First-principles data

TiB (Pnma), +6.75% shear strain between [001] and [010]; PBEsol; mean NN distance 2.028 Å; smallest first-neighbour distance of boron 1.769 Å; longest B–neighbour distance in the first coordination sphere 1.846 Å
Al3Ta3N8 (Pm, #6), (001) biaxial strain, ε∥ = +1.5%, ε⊥ = 0; PBEsol (remark: doubtful); electron band mass 1.06 m₀
TiRuO4 (P-421m, #113), (100) in-plane biaxial strain of -0.5%; LDA; DOS near EF (about ±0.4 eV) 0.470 states/eV per atom; E_strained − E_unstrained 0.266 meV per atom; half-trace of the in-plane stress tensor (compression negative) -1.015 GPa
Li4TeSeO8 (Amm2, #38); HSE06@PBE; computed band gap Eg 4.38 eV
Fe4CoPt3 (I4/mmm, #139), (001) in-plane biaxial strain of -1.2%; LDA; DOS near EF (about ±0.2 eV) 0.909 states/eV per atom; degree of spin polarisation around EF -37.64 %; largest atomic spin magnetic moment 2.716 μB
beta-FeB (Pnma); PBE; unit-cell parameter a 5.410 Å; unit-cell parameter b 2.946 Å; length of lattice vector c 3.995 Å; ρ 6.953 g/cm^3; mean NN distance 1.965 Å; shortest interatomic distance involving Fe 2.137 Å; vs observed: a = 5.501, b = 2.948, c = 4.06 Å (powder X-ray diffraction, on the paper's own axes), density 6.75 g/cm³
TiCoCl6 (R3); rVV10; wavenumber of the lowest-lying optical phonon at the Brillouin zone centre (negative if imaginary) 66.77 cm^-1
Hf3MoN2 (Amm2, #38); PBEsol; atomic volume 14.3 Å³ per atom
NiCu4 (R-3m, #166); EAM (force field); GH 57.49 GPa; VRH Young's modulus 151.0 GPa; c11 236.3 GPa; c12 96.50 GPa; c13 75.92 GPa; c33 245.4 GPa
W3MoSe5Te3 (P3m1); GLLB-SC (remark: doubtful); directional harmonic mean hole mass ⟨1/mh*⟩⁻¹ 0.754 m₀
In2AlSbAs2 (Imm2); PET-MAD-S 1.6 (machine-learned potential); wavenumber of the lowest-lying optical phonon at the Brillouin zone centre (negative if imaginary) 47.89 cm^-1
ordered W0.875Mo0.125 (C2/m, #12), uniaxial [010] strain of -1.6%; EAM (force field); E_strained − E_unstrained 5.081 meV per atom; uniaxial stress (tension positive) -6.379 GPa
LuSc4N5 (I4/m, #87); PET-OMat-S (machine-learned potential); c44 154.1 GPa; Hill-averaged Poisson ratio 0.189; speed of sound (longitudinal, polycrystalline) 8.064 km s⁻¹; polycrystalline transverse sound velocity 4.995 km s⁻¹; Debye temperature from elastic wave velocities 717.7 K
Mg6Zn2BN (P4/mmm); r2SCAN; DOS near EF (about ±0.2 eV) 0.396 states/eV per atom
YNiC2 (Amm2, #38); PBE; atomic volume 12.2 Å³ per atom
M'-YTaO4 (P2/c, #13), under an applied pressure of 2.5 GPa; SevenNet-l3i5 (machine-learned potential); atomic volume 12.4 Å³ per atom; vs observed: YTaO4 (P2/c) at ambient pressure: volume 12.22 Å³/atom (diffraction)
AgSn3 (Pm-3m), +4.5% shear strain between [001] and [110]; r2SCAN; mean Fermi speed 8.528 10⁵ m/s; stress in shear 0.749 GPa
NbN (Fm-3m, #225); r2SCAN (remark: doubtful: it includes the strain energy of another functional's geometry); E_f -1.11 eV atom⁻¹; vs observed: NbN (phase not stated): formation enthalpy -56.2 kcal/mol (298 K)
Cs2GeCl6 (Fm-3m, #225); PET-MAD-S 1.6 (machine-learned potential) (remark: without LO-TO splitting); ω_max(Γ) 296 cm^-1
GeSSe (P3m1); r²SCAN+rVV10; E_f -0.24 eV atom⁻¹
Ga2B2N3Sb (Pmm2, #25); PBE+D3(BJ); atomic volume 12.2 Å³ per atom
YScTa2O8 (I-4, #82); MACE-MPA-0 (machine-learned potential); E_f -3.33 eV atom⁻¹
Si3GeO8 (Pmmm); PBEsol; electron band mass 0.42 m₀
thortveitite-type Mg2As2O7, uniaxial [100] strain of -1%; PBE; longest As–neighbour distance in the first coordination sphere 1.740 Å; mean lateral strain ε_lat 0.287 %